Compound  Symmetry  Theory  Result  measured
alpha-germanium nitride  -  DFT (r2SCAN)  shear modulus 99 GPa; Young's modulus 253 GPa  Ge3N4 (Fd-3m): shear modulus = 188 GPa (laser ultrasonics)
As1 Bi3 La12 O28  No. 12  r2SCANh  computed band gap with spin-orbit coupling 2.78 eV; density 6.86 g/cm³; energy above competing phases 31 meV/atom  -
Nb8W2Mo  C2/m  DFT (r2SCAN)  shear modulus 41 GPa; Young's modulus 116 GPa  -
Ge4 Hf2 Ti3(11-3) surface  No. 14  DFT (r2SCAN)  work function 3.94 eV  -